* zinc-blende gallium antimonide(110) surface in F-43m, no. 216, 17.1 Å thick film: PBE0@PBE VBM depth below vacuum 5.06 eV; vs measured: ionisation energy = 4.91 eV ((110) face)
* Si2CGe(100) surface in Pmn21, no. 31, 8.6 Å thick film: WC VBM depth below vacuum 4.74 eV
* zirconium germanate, (001) thin film, thickness of about 10 Å, with substitution of the outermost O by S: r²SCAN VBM depth below vacuum 6.28 eV
* stishovite (SiO2) in P42/mnm, (001) surface, 9.4 Å film: GGA-PBE VBM depth below vacuum 6.68 eV; vs measured: SiO2 (amorphous): ionisation energy = 9.4 eV